rVV10 predicts that PtPdS₄ (P2₁/c, monoclinic) has an average volume per atom of 20.4 A^3/atom.
mBEEF predicts that V₃Re (P4/mmm, tetragonal) has a formation enthalpy of -0.29 eV per atom.
PBEsol on HSE06 bands+SOC predicts that Al₂PSb (R3m, rhombohedral) (under an applied pressure of 4 GPa) (remark: doubtful: the k-mesh, or the interpolation on it, may be too coarse) has a one-third of the trace of the hole mobility tensor at room temperature of 736.1 cm2/V·s, a μh in the basal plane at room temperature of 1027 cm2/V·s and a 300 K hole mobility along the crystallographic c axis of 153.6 cm2/V·s.
DSH predicts that palmierite-type Ba₃Nb₂O₈ ((10-10) in-plane biaxial strain of -3%, no out-of-plane cell relaxation) has a calculated direct gap Eg,dir of 7.839 eV.
Experimentally, NaN3 (R-3m) has a refractive index of 1.52 (along c). G0W0+BSE predicts that NaN3 (C2/m) has a binding energy of the lowest Q = 0 exciton of 3.765 eV, an optical gap (lowest bright exciton) of 7.479 eV and a RI at 589 nm (incl. excitons) of 1.590.
vdW-DF3-opt2 gives PbZn₃SSe₃ (Pmm2, orthorhombic) an average volume per atom of 25.3 A^3/atom.
PET-OMat-S (machine-learned potential) predicts that Nb₄Ir (I4/m, tetragonal) has a wavenumber of the lowest-lying optical phonon at the Brillouin zone centre (negative if imaginary) of 103.5 cm-1.
evGW0@r2SCAN predicts that GaAl₄P₃As₂ (R3m, rhombohedral) has a calculated VBM–CBM gap of 1.72 eV.
r²SCAN predicts that InGa₂AlP₄ (Pmm2, orthorhombic) has an a-axis lattice constant of 3.930 Å, a lattice parameter b of 3.935 Å, a c-axis length of 11.18 Å, a volumetric mass density of 3.891 g/cm^3 and an average nearest-neighbor distance of 2.393 Å.
Measurements on Cu2CdSnSe4 (I-42m) find a = 5.81 Å and a density of 5.77 g/cm³ (tetragonal, calculated from lattice parameters, X-ray). r²SCAN predicts that stannite-type Cu₂CdSnSe₄ has an a-axis lattice constant of 5.852 Å, a c-axis length of 11.47 Å, a volumetric mass density of 5.699 g/cm^3, an average nearest-neighbor distance of 2.471 Å, a minimum distance from Se to its nearest neighbors of 2.421 Å and a longest Se bond length in the first coordination shell of 2.661 Å.
PBEsol gives BaSrZnN₂ (I4mm, tetragonal) (remark: without LO-TO splitting) a highest optical phonon frequency at Γ of 658 cm-1.
r²SCAN gives Li2BaMg2Ga2 (R-3m) an electronic density of states near the Fermi level (within about 0.2 eV) of 0.645 states/eV per atom.
PET-OMAD-S+D3(BJ) (machine-learned potential) gives MgHgS2 (R3m) an arithmetic mean of the Voigt and Reuss shear moduli of 13.89 GPa, a Young's modulus (Voigt–Reuss–Hill average) of 38.75 GPa, a C11 of 86.94 GPa, a C12 of 54.47 GPa, a C13 of 46.65 GPa and a C33 of 84.29 GPa.
r2SCAN+D3(BJ) predicts that K₂Li₂Cd₂Se₃S (C2, monoclinic) has an average volume per atom of 24.5 A^3/atom.
r²SCAN gives In₃AsO₄ (P6₃, hexagonal) a low-frequency dielectric constant of 15.9.
WC gives VTa (Cmmm) a formation enthalpy of 0.09 eV per atom.
TASK gives Au₂GaAlO₄ (P-6m2, hexagonal) a me* of 0.60 m_0.
PET-OMat-S (machine-learned potential) predicts that chalcopyrite CuBSe₂ has a wavenumber of the lowest-lying optical phonon at the Brillouin zone centre (negative if imaginary) of 70.40 cm-1.
r2SCAN0 predicts that AuIrS₂ (R-3m, rhombohedral) has a calculated direct gap Eg,dir of 3.568 eV.
r²SCAN predicts that K2Na2ZrS3Se (Cm) has a volumetric mass density of 2.037 g/cm^3, an average nearest-neighbor distance of 2.675 Å, an a-axis lattice constant of 9.849 Å, a lattice parameter b of 9.706 Å, a c-axis length of 8.173 Å and a lattice angle β of the conventional cell of 125.4 deg.
PET-OMat-S (machine-learned potential) predicts that YSc₂AlN₄ (R-3m, rhombohedral) (biaxial ε∥ = -0.8%, (10-10) plane) (remark: without LO-TO splitting) has a highest optical phonon frequency at Γ of 654 cm-1.
PBEsol gives WMo₃C₄ (Pmm2, orthorhombic) a K0 of 382 GPa.
HSE06 gives In₃Al₂P₂Sb₃ (R3m, rhombohedral) (+3% [1-100] uniaxial strain, lateral dimensions fixed) a calculated VBM–CBM gap of 0.00 eV.
HSE06 gives IrWO₅ (I4mm, tetragonal) (remark: doubtful) a wavenumber of the lowest-lying optical phonon at the Brillouin zone centre (negative if imaginary) of -2484 cm-1.
HISS predicts that MnPt₃O₆ (Cmmm, orthorhombic) (remark: not the ground state) has a calculated VBM–CBM gap of 1.88 eV.
rigid-ion Morse (force field) gives Ba₃GeO₅ (P-43m, cubic) a longitudinal sound speed in the polycrystalline material of 4.168 km s⁻¹, a polycrystalline shear wave velocity of 2.202 km s⁻¹ and a θD from the mean sound velocity of 270.4 K.
r2SCAN+rVV10 predicts that Co₂Ni₄In₂BC (I4/mmm, tetragonal) has an average volume per atom of 11.4 A^3/atom.
PBEsol+DMFT gives Ca2FeO3 (P-3m1) a calculated VBM–CBM gap of 3.27 eV.
r²SCAN gives Ga₃Sb₂ (P-3m1, trigonal) a volumetric mass density of 5.932 g/cm^3, an average nearest-neighbor distance of 2.847 Å, an a-axis lattice constant of 4.503 Å, a c-axis length of 7.218 Å and a first-shell ⟨d⟩ at the Ga site of 2.929 Å.
r2SCAN+rVV10 predicts that FePt₂Ni (P4/mmm, tetragonal) (-2.25% axial strain in the [001] direction) has a magnetic moment per atom of 1.29 μB/atom.
LDA gives MgCN₂ (C2/m, monoclinic) an average volume per atom of 10.4 A^3/atom.
PBEsol gives Zr₃Ti₃Si₂P (P-62m, hexagonal) an electron-phonon resistivity at 300 K of 34.0 μΩ·cm.